First-principles data

Task: estimate the rigid-ion Morse (force field) result for MgSnO₃ (R32, #155) (uniaxial [112̄0] strain of -2.4%).
Answer: volume 11.3 Å^3/atom

Q: What does PBEsol+D3 give for In2SeS (P3m1) (remark: doubtful: it includes the strain energy of another functional's geometry)?
A: The ΔHf is -0.54 eV/atom.

Task: estimate the DFT-PBEsol result for BaSr₂Ti₃O₉ (Cmmm, #65).
Answer: volume 12.1 Å^3/atom

Q: What does PBE+D3(BJ) give for a freestanding sheet of SnSSe (biaxial in-plane strain ε = +2.4%) (remark: doubtful)?
A: The CBM depth below vacuum is 5.17 eV.

Experiment gives unstrained WN (P-6m2) a volume of 10.23 Å³/atom (diffraction).
Task: estimate the PET-OMAD-S (machine-learned potential) result for δ-WN (P6̄m2, #187) (biaxially strained by -2.25% in the (0001) plane).
Answer: volume 9.9 Å^3/atom

Q: What does PBE+D3(BJ) give for 1T-PtS₂ (P3̄m1, #164) (lattice fixed to that of PtSe₂)?
A: The average distance from each atom to its closest neighbor is 2.449 Å and the avg. NN distance at the S site (3 neighbors) is 2.449 Å.

Q: What does DFT-r2SCAN give for EuAlGe (P6̄m2, #187)?
A: The magnetization M is 2.40 μB/atom.

Q: What does DFT-PBE give for ZrGeO₄ (Cmmm, #65)?
A: The reciprocal of the direction-averaged inverse hole effective mass is 1.759 mₑ.

Measurements on Si0.5Ge0.5 (alloy, amorphous) find an optical gap of 1.43 eV (film, hydrogenated a-Si,Ge:H, about 50 at.% Ge, magnetron sputtered, Tauc plot).
Task: estimate the HSE06@PBE result for wurtzite SiGe ((0001) biaxial strain, ε∥ = -2.4%, ε⊥ = 0).
Answer: computed bandgap 0.89 eV

Q: What does MACE-MPA-0 (machine-learned potential) give for BiTiO₃ (R3m, #160)?
A: The lowest optical phonon frequency at Γ (imaginary shown as negative) is 98.06 cm^-1.

Q: What does PET-MAD-S 1.6 (machine-learned potential) give for BVCSn (R3m, #160) (remark: doubtful: it includes the strain energy of another functional's geometry)?
A: The ΔHf is 0.24 eV/atom.

In the lab, BaTiO3 (Pm-3m) shows a band gap of 3.41 eV (thermal gap from high-temperature equilibrium conductivity (above 600 C), conductivity minimum vs PO2).
Q: What does PW91 give for cubic BaTiO₃?
A: The computed bandgap is 1.76 eV.

Q: What does MACE-MPA-0 (machine-learned potential) give for RuPd₂Co₃Si₃ (Amm2, #38)?
A: The ΔHf is -0.47 eV/atom.

Q: What does DFT-PBEsol give for GeSi3O8 (P-4) (+3% uniaxial strain along [100]) (remark: doubtful)?
A: The reciprocal of the direction-averaged inverse hole effective mass is 4.195 mₑ.

Task: estimate the MACE-MPA-0 (machine-learned potential) result for In₃GaN₄ (P3m1, #156).
Answer: total-energy difference E − E_Pm 16.90 meV/atom

Task: estimate the GFN1-xTB (tight binding) result for GaAlP₂ (Pmc2₁, #26) (uniaxial [001] strain of +2.4%).
Answer: E_strained − E_unstrained 5.012 meV/atom and uniaxial stress σ (positive in tension) 3.019 GPa